First-principles data

formula  space group  lab value  theory  mean atomic volume [Å3/atom]
monoclinic MgCd₅S₂Se₄  #8  -  HSE06  27.3
triclinic W₂TlInO₂Br₈  #2  -  r2SCAN+rVV10  25.7
Sc4Si2C  Fmmm  -  PBEsol  18.3
trigonal Nb₄Se₇S  #156  -  r2SCAN+D3(BJ)  21.6
orthorhombic Nb₉TeSe₅  #42  -  r2SCAN+D3(BJ)  19.8
VMnGa  I4mm  -  PBEsol  12.3
monoclinic ZrTiO₄  #4  -  r2SCAN  10.4
Pb4STe2Se  C2/m  -  PET-OMAD-S (machine-learned potential)  30.1
corundum-type In2O3  R-3c  volume = 12.61 Å³/atom (diffraction)  MACE-MPA-0 (machine-learned potential)  13.2
tetragonal RuCo₂Al₃  #123  -  PBEsol  12.0
hexagonal HNiOCl  #186  -  PBEsol  11.9
K2TlBr3  Immm  -  HSE06  37.6